When unstrained Li2Si3O7 (Pbcm) is measured, the volume is 11.95 Å³/atom (298 K, diffraction). We ran rigid-ion Morse (force field) on Li$_2$Si$_3$O$_7$ [#57] (ε_[100] = -0.8%, uniaxial) and found that its atomic volume is 12 Å3/atom.
We ran r²SCAN on NaFeHfTe$_4$ [#8] (remark: doubtful) and found that its atomic volume is 29 Å3/atom.
When Co$_6$CuAg [#25] (at a pressure of 10 GPa) is calculated with CHGNet 0.3.0 (machine-learned potential), the atomic volume is 11 Å3/atom.
When Ta$_8$NbV$_5$ [#6] (ε_[100] = -1%, uniaxial) is calculated with PBEsol, the atomic volume is 16 Å3/atom.
We ran MACE-MPA-0 (machine-learned potential) on Sn$_5$OTe$_4$ [#166] and found that its atomic volume is 29 Å3/atom.
When MgCd$_4$O$_5$ [#87] (ε_[100] = -1%, uniaxial) is calculated with HSE06, the atomic volume is 12 Å3/atom.
We ran SevenNet-l3i5 (machine-learned potential) on Mn2FeInN [P4/mmm] and found that its atomic volume is 12 Å3/atom.
We ran r2SCAN+D3(BJ)-ATM on AgAl$_2$S$_4$ [#111] and found that its atomic volume is 22 Å3/atom.
We ran PBEsol on Ta3Ge [I-4] and found that its atomic volume is 17 Å3/atom.
When GaAlO3 [Cmc21] is calculated with MACE-MPA-0+D3(BJ) (machine-learned potential), the atomic volume is 10 Å3/atom.
When Zr$_5$IrGa$_2$ [#139] is calculated with MACE-MPA-0 (machine-learned potential), the atomic volume is 19 Å3/atom.
When C3H3N7S3 [P-1] (at 1.5 GPa) is calculated with HSE06+D3, the atomic volume is 13 Å3/atom.
We ran PET-OMat-S (machine-learned potential) on Ti5Al2C2N [R-3m] and found that its atomic volume is 13 Å3/atom.
When Pd3Ta2S8 [P-3m1] is calculated with rVV10, the atomic volume is 25 Å3/atom.
When Y$_5$Cu$_4$Ga [#123] (ε_[001] = -1.2%, uniaxial) is calculated with PET-MAD-S 1.6 (machine-learned potential), the atomic volume is 21 Å3/atom.
We ran r²SCAN on BaSrY$_2$O$_5$ [#1] and found that its atomic volume is 17 Å3/atom.
We ran r²SCAN on Ti$_5$Ga [#65] and found that its atomic volume is 17 Å3/atom.
When unstrained AmO2 (Fm-3m) is measured, the volume is 12.95 Å³/atom (diffraction). We ran HSE06 on AmO$_2$ [#225] (+2.25% (001) biaxial strain) and found that its atomic volume is 13 Å3/atom.
When Ba$_4$GeTeIBr [#10] is calculated with SevenNet-l3i5 (machine-learned potential), the atomic volume is 44 Å3/atom.
We ran PBEsol on In$_3$BP$_4$ [#166] (at a pressure of 6 GPa) and found that its atomic volume is 17 Å3/atom.
As measured, unstrained MgTa2O6 (P42/mnm) has a volume of 11.38 Å³/atom (diffraction). When trirutile-type MgTa$_2$O$_6$ (-4.5% (001) biaxial strain) is calculated with MACE-MPA-0 (machine-learned potential), the atomic volume is 11 Å3/atom.
When Sn$_5$TeSe$_4$ [#12] (at a pressure of 3 GPa) is calculated with r²SCAN, the atomic volume is 27 Å3/atom.
We ran EAM (force field) on TiTa$_4$W$_5$ [#123] and found that its atomic volume is 17 Å3/atom.
We ran PBEsol on KSrAs [P4/nmm] and found that its atomic volume is 37 Å3/atom.